r2SCAN gives Co2Ni (space group #8) a total magnetic moment per atom of 1.4 μB/atom.
PBEsol predicts that ε-Ag3Sn (space group #59) (+2.4% biaxial strain parallel to (001), zero out-of-plane strain) (remark: doubtful) has a ΔE vs. the undeformed cell of 13.21 meV atom⁻¹.
revTPSS predicts that spinel Sn3N4 (space group #227) has an average electron effective mass of 0.08 m₀.
PBEsol gives Nb2WTiO8 (space group #6) a mean Nb-site bond distance (CN = 6) of 2.038 Å.
PBEsol predicts that Co3Cu3Sn2 (space group Amm2) (-3% biaxial strain in the (001) plane) has a length of lattice vector a of 4.099 Å, a cell length b of 5.179 Å, a lattice constant c of 9.475 Å, a mass density of 9.987 g/cm³, a mean nearest-neighbour (NN) spacing of 2.499 Å and a shortest Sn–neighbor distance in the first coordination shell of 2.583 Å.
GW (G₀W₀@PBE) gives Ba2S3 (space group #109) a calculated energy band gap of 3.0 eV.
HSE06@PBE gives InAl2P3 (space group Pmm2) (+3% uniaxial strain along [010], other dimensions held) a calculated energy band gap of 2.1 eV.
PBEsol predicts that Sc2Ga2AlN5 (space group #119) has a ΔHf of -1.1 eV/atom.
PBE predicts that rock-salt InN (space group Fm-3m) has a D(E) averaged from about 0.2 eV below to about 0.2 eV above EF of 0.025 states/eV per atom, an isotropic shear modulus μ (Hill approximation) of 92.42 GPa, a Young's modulus (Voigt–Reuss–Hill average) of 229.7 GPa, an elastic constant C11 of 237.6 GPa, an elastic constant C12 of 104.7 GPa and an elastic constant C44 of 115.3 GPa.
PBE gives orthorhombic CsPbBr3 (space group #62) (biaxially strained by -1.2% in the (001) plane) a mean atomic volume of 40 Å3/atom. Measurements on unstrained CsPbBr3 (Pnma) find a volume of 39.66 Å³/atom (293 K, diffraction).
PET-OMAD-S (machine-learned potential) gives Ga5SbAs6 (space group Pmm2) a ΔHf of -0.1 eV/atom.
SevenNet-l3i5+D3(BJ) (machine-learned potential) predicts that Ba2PbSnF8 (space group #99) has a lowest Γ-point phonon frequency excluding acoustic modes (imaginary reported as negative) of 27.01 cm⁻¹.